## RhCo₂Ni (P3m1, No. 156)
DFT (PBE) results
formation energy: 0.0 eV per atom

## Cd₃BiPAs₂ (P6̄m2, No. 187)
DFT-LDA results
formation energy: 0.2 eV per atom

## LaSc2LuO6 (R3)
r2SCAN+D3(BJ)-ATM results
formation energy: -3.8 eV per atom

## Sr₂HfTiO₆ (P4mm, No. 99)
DFT (r2SCAN) results
remark: doubtful: it includes the strain energy of another functional's geometry
formation energy: -3.6 eV per atom

## rock-salt VC (Fm-3m)
revPBE results
formation energy: -0.5 eV per atom
experiment: formation enthalpy -105.1 kJ/mol, or -0.5446 eV/atom (B1, 298 K)

## Hg₂SSe (R3̄m, No. 166)
DFT (PBE) results
remark: doubtful
formation energy: 0.0 eV per atom

## CaZrCo₅Ni₅ (Cmm2, No. 35)
DFT-LDA results
formation energy: -0.1 eV per atom

## Mg₃Cd₅Te₈ (Pm, No. 6)
DFT-LDA results
formation energy: -0.5 eV per atom

## FeCo₃PtNi₃ (P4̄m2, No. 115)
DFT (PBEsol) results
formation energy: 0.0 eV per atom

## Cd₃GeO₄ (Cm, No. 8)
DFT-LDA results
remark: doubtful: it includes the strain energy of another functional's geometry
formation energy: -1.2 eV per atom

## GeScInSe₄ (I4̄m2, No. 119)
DFT (PBE) results
remark: doubtful: it includes the strain energy of another functional's geometry
formation energy: -0.7 eV per atom

## Ag₂InAlSe₄ (Ama2, No. 40)
MACE-MPA-0 (machine-learned potential) results
formation energy: -0.5 eV per atom

## HfZrSe2Te2 (P-3m1)
r2SCAN+D3(BJ) results
formation energy: -1.3 eV per atom

## RhAl (rhodium aluminide) (P6̄m2, No. 187)
SevenNet-l3i5 (machine-learned potential) results
formation energy: -0.9 eV per atom
experiment: RhAl (Pm-3m): formation enthalpy -212.7 kJ/mol (powder, direct synthesis calorimetry)

## LiNi₃Cu₃Ga (Amm2, No. 38)
MACE-MPA-0 (machine-learned potential) results
formation energy: -0.1 eV per atom

## W2Sn2S7Se (Cm)
PBE+D3(BJ) results
formation energy: -0.4 eV per atom